Simulation summary

Within DFT-PBEsol, Sc₃Al₂InN₆ in No. 157 (using the Ga₃Al₂InN₆ cell parameters) is found to have a static dielectric constant of 11.
Within DFT-PBEsol, wurtzite zinc(II) sulfide in No. 186 is found to have a static dielectric constant of 9. Experimentally, ZnS (zincblende, F-43m) has a static permittivity of 8.1.
Na₆S₅O in No. 157 ((0001)-plane biaxial strain: -0.5%) was studied in DFT-PBEsol (remark: doubtful), where its static dielectric constant equals 9.
Sn₂GeSiO₈ in No. 10 was studied in DFT-PBEsol, where its static dielectric constant equals 14.
Ta2O5 in Pbam was studied in DFT-PBEsol, where its static dielectric constant equals 13. When Ta2O5 (phase not stated) is measured, the static permittivity is 26 (approximate).
PbTiCl₆ in No. 146 was studied in PBE+D3(BJ), where its static dielectric constant equals 13.
Within DFT-PBE, ceria (cerium(IV) oxide) (+1.5% uniaxial strain parallel to [111]) is found to have a static dielectric constant of 32. In experiments on unstrained CeO2 (Fm-3m), the static permittivity is 23 (microwave dielectric resonator).
Within DFT-PBEsol, TiO₂ (titania) in No. 62 ((001)-plane biaxial strain: -1.5%) is found to have a static dielectric constant of 12. When unstrained TiO2 (rutile, P42/mnm) is measured, the static permittivity is 100 (298 K).